Calculations on Mg$_4$Zn$_3$O$_7$ (Cm, monoclinic) (ε_[001] = -3%, uniaxial) with GGA-PBEsol yield a first-shell Mg bond distance (max.) of 2.112 Å and an avg. transverse strain ε$_T$ of 0.729 %.
Calculations on Au2PbSb2 (Cmcm) with LDA yield an electronic DOS in a window of about ±0.2 eV centered on the Fermi energy of 0.526 states/eV per atom.
Calculations on Ag2PbO2 (C2/c) (+3% biaxial strain in the (001) plane, other dimensions held) with GGA-PBE yield an E$_{strain}$ of 7.376 meV/atom and a half-trace of the in-plane stress tensor (compression negative) of 2.213 GPa.
With MACE-MPA-0+D3(BJ) (machine-learned potential), we obtain for HfZr$_3$O$_8$ (R$\bar{3}$m, rhombohedral) a formation energy of -3.58 eV/atom.
With r²SCAN, we obtain for ScCu3Se3 (R-3) (at 5 GPa) a ΔV/V$_0$ of -5.955 %.
Calculations on Si$_3$Ge$_5$ (Cm, monoclinic) (+1.5% isotropic strain within the (001) plane) with r²SCAN yield a lattice parameter a of 14.87 Å, a lattice parameter b of 3.989 Å, a c lattice constant of 6.785 Å, a ρ of 4.194 g cm⁻³, a mean NN distance of 2.413 Å and a shortest Si–neighbor distance in the first coordination shell of 2.400 Å.
Calculations on stannite copper cadmium tin selenide (I$\bar{4}$2m, tetragonal) with r²SCAN yield a lowest zone-center optical phonon frequency (negative if imaginary) of 47.89 cm⁻¹.
With vdW-DF-cx, we obtain for Cs$_2$Ge$_2$Cl$_3$Br$_3$ (P4mm, tetragonal) a calculated band-gap energy of 0.50 eV.
With GGA-PBEsol, we obtain for Zn$_2$HfSnO$_6$ (R3, rhombohedral) an effective mass of electrons of 0.29 m0.
With r²SCAN, we obtain for YSc$_2$InN$_4$ (R3m, rhombohedral) (-1.2% isotropic strain within the (0001) plane) an effective mass of electrons of 0.42 m0.
Measurements on unstrained LiCl (NaCl structure, Fm-3m) find a band gap of 9.4 eV. With GGA-PBEsol, we obtain for rock-salt LiCl (Fm-3m) (+1.6% biaxial strain in the (110) plane) a calculated lowest direct band-gap energy E$_{dir}$ of 6.163 eV.
Calculations on WFeB$_8$ (C2/m, monoclinic) with GGA-PBE yield a ⟨d⟩ from the W site to its 12 NNs of 2.262 Å.
Experimentally, Al0.8Ga0.2Sb (alloy, F-43m) has a band gap of 1.49 eV (300 K, cast ingot, p-type 8.6e17 to 2.8e18 cm-3, optical). With HSE06, we obtain for GaAl$_4$Sb$_5$ (R3m, rhombohedral) a calculated band-gap energy of 1.38 eV.
With r²SCAN, we obtain for lead zirconate (Amm2, orthorhombic) a calculated band-gap energy of 3.11 eV.
Experiment gives Li2CoCl4 (Cmmm) an ordered moment of 2.19 μB (for Co, in a crystal that orders only below 7 K, at 3.5 K, by neutron diffraction, on a powder). With r²SCAN, we obtain for Li$_2$CoCl$_4$ (Cmmm, orthorhombic) (-4.5% isotropic strain within the (001) plane) a maximum site-projected spin moment of 2.604 μ_B.
With GGA-PBE, we obtain for WVO$_4$ (Pmma, orthorhombic) (ε_[100] = +0.5%, uniaxial) an electronic DOS in a window of about ±0.4 eV centered on the Fermi energy of 0.515 states/eV per atom, a near-E$_F$ spin polarization of 30.06 %, a maximum site-projected spin moment of 1.400 μ_B, an E$_{strain}$ of 0.069 meV/atom and a uniaxial stress (tension positive) of 0.137 GPa.
With GGA-PBE, we obtain for Ga$_4$AlN$_5$ (Cm, monoclinic) a hole conductivity effective mass (directional harmonic mean) of 0.411 m0.
With r2SCAN+rVV10, we obtain for TaPtS$_4$ (P2/m, monoclinic) an electronic DOS in a window of about ±0.2 eV centered on the Fermi energy of 0.529 states/eV per atom.
With PBE0, we obtain for Cs$_2$PbSnBr$_6$ (P4/mmm, tetragonal) (+2.4% isotropic strain within the (110) plane) a calculated band-gap energy of 2.50 eV.
With GGA-PBEsol, we obtain for VSiC$_2$ (R3m, rhombohedral) (remark: doubtful: it includes the strain energy of another functional's geometry) a formation energy of 0.10 eV/atom.
With GGA-PBEsol, we obtain for Ti$_2$TaVGe$_2$Si$_6$ (C2, monoclinic) (ε_[010] = -3%, uniaxial) a V/N of 13.6 Å³ per atom.
When CoSi2 (Fm-3m) is measured, the bulk modulus is 158 GPa (298 K, 660 Å film on Si(100), from fitted C11 and C12, Brillouin scattering). Calculations on fluorite-type CoSi2 (Fm-3m) with LDA yield a bulk elastic modulus of 204 GPa.
With EAM (force field), we obtain for FeCoPtNi (Pm) a bulk elastic modulus of 178 GPa.
With LDA, we obtain for Hf$_5$CN$_4$ (I4/m, tetragonal) an electronic DOS in a window of about ±0.2 eV centered on the Fermi energy of 0.252 states/eV per atom.
Calculations on a sheet of indium(I) iodide with LDA yield an E$_{vac}$ − E$_{VBM}$ of 4.86 eV.
When Al (Fm-3m) is measured, the volume is 16.60 Å³/atom (diffraction). Calculations on Al (Fm-3m) with r²SCAN yield a V/N of 15.9 Å³ per atom.
Calculations on NaAu$_3$S$_2$ (C2/m, monoclinic) with HSE06@PBE yield a calculated band-gap energy of 1.80 eV.
Experiment gives NiSi (Pnma) a = 5.175, b = 3.332, c = 5.609 Å (diffraction, on the paper's own axes). Experiment gives unstrained NiSi (Pnma) a density of 5.99 g/cm³. With GGA-PBEsol, we obtain for orthorhombic nickel monosilicide (Pnma, orthorhombic) (-0.8% isotropic strain within the (010) plane) a lattice parameter a of 5.076 Å, a lattice parameter b of 3.387 Å, a c lattice constant of 5.462 Å, a ρ of 6.138 g cm⁻³, a mean NN distance of 2.262 Å and a shortest Ni–neighbor distance in the first coordination shell of 2.262 Å.
Calculations on BiAsSb6Se12 (Pm) with HSE03 (remark: doubtful: the gap is so narrow that the bands may be crossed or inverted) yield a calculated band-gap energy of 0.09 eV.
Calculations on K$_2$Zn$_3$P$_2$Br$_2$ (Ima2, orthorhombic) (+4.5% shear deformation between [001] and [100]) with GGA-PBE yield a calculated lowest direct band-gap energy E$_{dir}$ of 2.266 eV.
With PBE+D3(BJ), we obtain for SrH$_4$O$_3$ (Pmc2$_1$, orthorhombic) (-1.6% isotropic strain within the (100) plane) a lattice parameter a of 3.712 Å, a lattice parameter b of 6.032 Å, a c lattice constant of 6.523 Å, a ρ of 3.175 g cm⁻³, a mean NN distance of 1.196 Å and a shortest H–neighbor distance in the first coordination shell of 0.975 Å.
With PBE+D3(BJ), we obtain for VSnS2Se2 (P3m1) (-0.8% biaxial strain in the (0001) plane) a net magnetization of 0.17 μB/atom.